Calculations on Zr<sub>2</sub>ScFe<sub>2</sub>Cu (space group I4mm, #107) (+3.6% (110) biaxial strain) with PET-OMAD-S (machine-learned potential) yield a volume per atom of 16.3 A^3/atom.
Calculations on CaLaIrZn (space group Amm2, #38) (-1.5% uniaxial deformation along [001]) with PET-OMat-S (machine-learned potential) yield a volume per atom of 24.7 A^3/atom.
Calculations on FeCoPtNi (space group Pmmm, #47) with EAM (force field) yield a volume per atom of 11.7 A^3/atom.
With MACE-MPA-0 (machine-learned potential), we obtain for Cs<sub>4</sub>RuO<sub>4</sub> (space group C2/m, #12) a volume per atom of 25.7 A^3/atom.
Calculations on Pb2Ge3O8 (space group C2/m) with PBEsol yield a volume per atom of 13.4 A^3/atom.
Calculations on Pd<sub>2</sub>AuAl (space group P4/mmm, #123) with PBEsol yield a volume per atom of 14.8 A^3/atom.
With MACE-MPA-0+D3(BJ) (machine-learned potential), we obtain for C<sub>2</sub>H<sub>2</sub>N<sub>2</sub>O (space group Pnma, #62) (under an applied pressure of 1 GPa) a volume per atom of 11.1 A^3/atom.
Experimentally, BaMnO3 (P63/mmc) has a volume of 13.03 Å³/atom (diffraction). Calculations on barium manganese trioxide (space group P-3m1, #164) with SevenNet-0 (machine-learned potential) (remark: not the ground state) yield a volume per atom of 13.4 A^3/atom.